First-principles data

With GGA-PBE, we obtain for a (010)-oriented InGa2P3 surface (space group Imm2) (11.8 Å thick film) a calculated min. direct gap of 1.671 eV.

With r²SCAN, we obtain for wolframite-type scandium tantalate a calculated min. direct gap of 4.671 eV.

With GLLB-SC, we obtain for a (100)-oriented GeSiO4 surface (space group Pmn2_1) (8.4 Å thick film) a calculated min. direct gap of 3.303 eV.

With PBE0@PBE, we obtain for a sheet of InGaSe2 (space group R3m) (4 layers) a calculated min. direct gap of 1.743 eV.

With LDA, we obtain for a (010)-oriented Cs3OCl surface (space group Pnma) (4.5 Å thick film) (remark: doubtful) a calculated min. direct gap of 1.770 eV.

Calculations on a 2D form of GeSSe (space group P3m1) (1-layer-thick film) with revPBE+D3(BJ) (remark: doubtful: the gap is so narrow that the bands may be crossed or inverted) yield a calculated min. direct gap of 0.774 eV.

In experiments on bulk Sc2O3 (Ia-3), the band gap is 5.9 eV (single crystal). With GGA-PBE, we obtain for a (10-11)-oriented A-type scandium oxide surface (10.3 Å thick film) a calculated min. direct gap of 0.991 eV.

With PBE0@PBE, we obtain for a (001)-oriented HfMoN2O2 surface (space group C2/m) (13.0 Å thick film) a calculated min. direct gap of 3.275 eV.

As measured, bulk ScN (rock-salt, Fm-3m) has a smallest direct gap of 2.1 eV. Calculations on a (001)-oriented cubic scandium nitride surface (6.7 Å thick film) with GGA-PBEsol (remark: doubtful: the gap is so narrow that the bands may be crossed or inverted) yield a calculated min. direct gap of 0.048 eV.

Calculations on a 2D form of W2S3Se (space group Pmn2_1) (1-layer-thick film) with HSE yield a calculated min. direct gap of 2.381 eV.

With PBE0@PBE, we obtain for a (11-20)-oriented Ga2AlPAs2 surface (space group P3m1) (6.0 Å thick film) a calculated min. direct gap of 1.947 eV.

In the lab, bulk CdS (greenockite, P63mc) shows a band gap of 2.4 eV. Calculations on a (10-10)-oriented wurtzite cadmium sulfide surface (7.3 Å thick film) with HSE06@PBE yield a calculated min. direct gap of 2.467 eV.

With GGA-PBE, we obtain for a (001)-oriented cubic ruthenium ditelluride surface (12.9 Å thick film) a calculated min. direct gap of 0.334 eV.

Calculations on a (11-20)-oriented Zn5S3Se2 surface (space group R3m) (7.6 Å thick film) with LDA yield a calculated min. direct gap of 2.284 eV.

With HSE, we obtain for a (001) film of Sc2InN3 (about 10 Å thick ({110} on the underlying cubic axes), with Y for the outermost Sc) a calculated min. direct gap of 1.315 eV.

With LDA, we obtain for ZnWO4 (space group P2/c) a calculated min. direct gap of 2.763 eV.

Calculations on a (11-20)-oriented CdZnSeTe surface (space group P3m1) (6.5 Å thick film) with PBE+D3(BJ) yield a calculated min. direct gap of 1.775 eV.

With GGA-PBEsol, we obtain for a (11-20)-oriented Ge5Si2C surface (space group P3m1) (7.5 Å thick film) a calculated min. direct gap of 0.605 eV.

In experiments on bulk Al2O3 (α (corundum), R-3c), the band gap is 9.0 eV (approximate value). Calculations on a (11-20)-oriented alumina surface (space group R-3) (9.6 Å thick film) with HSE06@PBE yield a calculated min. direct gap of 5.479 eV.

As measured, bulk InP (F-43m) has a band gap of 1.35 eV (300 K). Calculations on a (110)-oriented indium phosphide surface (10.4 Å thick film) with r²SCAN yield a calculated min. direct gap of 1.513 eV.

Calculations on a (100)-oriented bismuth oxysulfide surface (space group I4/mmm) (3.8 Å thick film) with LDA yield a calculated min. direct gap of 1.435 eV.

Experimentally, bulk ZrTiO4 (alloy, Pbcn) has a band gap of 3.65 eV (diffuse reflectance at room temperature). Calculations on a (100)-oriented zirconium titanate surface (space group I-4m2) (5.9 Å thick film) with HSE yield a calculated min. direct gap of 4.383 eV.

In experiments on Ga2AlN3 (alloy, P63mc), the band gap is 4.09 eV (film, photoluminescence peak). With HSE06@PBE, we obtain for the (010) surface of Ga2AlN3 (space group Imm2) (18.9 Å film) a calculated min. direct gap of 3.526 eV.

When bulk InSe (rhombohedral, R3m) is measured, the smallest direct gap is 1.35 eV. Calculations on a 2D form of 3R-indium monoselenide (3-layer) with r2SCAN+rVV10 yield a calculated min. direct gap of 1.174 eV.